In experiments on GeO2 (P3121), the volume is 13.54 Å³/atom (298 K, diffraction). alpha-quartz GeO2 in P3121 was studied in DFT (r2SCAN), where its average volume per atom equals 13.6 Å³ per atom.
Within an index that was given by hand, Ag2 Cd1 Ge1 Se2 Te2 in No. 5 (gap: HSE06, wavelength: 633, pitch: 285, height: 316) (remark: with an index that was given by hand) is found to have a flat-lens zone efficiency at λ = 633 nm of 15 %, a refractive index n of the film at 633 nm of 3.18 and a k (film, λ = 633 nm) of 0.45.
Within DFT (r2SCAN), Ba1 In3 Rh1 Sn1 in No. 51 is found to have an average volume per atom of 26.1 Å³ per atom.
Ag1 Mg5 in No. 38 was studied in DFT (r2SCAN), where its net magnetization equals 0.00 μB/atom.
C2 Hf2 Ti1 in No. 12 was studied in DFT (r2SCAN), where its modulus of rigidity (G) equals 132 GPa and its Young's modulus (Y) equals 321 GPa.
Within DFT (r2SCAN), Al3 Ge1 Ni4 in No. 166 is found to have a median-to-maximum ratio of the plasma frequencies along the three principal axes of 1, an integrated solar absorptance A_sol of an optically flat surface of 40 %, a daylight transmittance at a film thickness of 10 nm of 27.9 %, a LSPR quality factor −ε′/ε″ (λ = 555 nm) of 0.00, a reflectivity at 555 nm of 47 % and a ΔR between polarizations at 555 nm of 2 points.
The (210) surface of Al5Te4Se4 in F-43m was studied in DFT (r2SCAN), where its surface energy equals 0.14 J/m2.
Within isotropic Eliashberg theory in r2SCAN, ordered Sc1.5Al0.5N in No. 194 is found to have a superconducting critical temperature Tc (isotropic Migdal–Eliashberg, r2SCAN, with any spin–orbit coupling correction) of 1.1 K.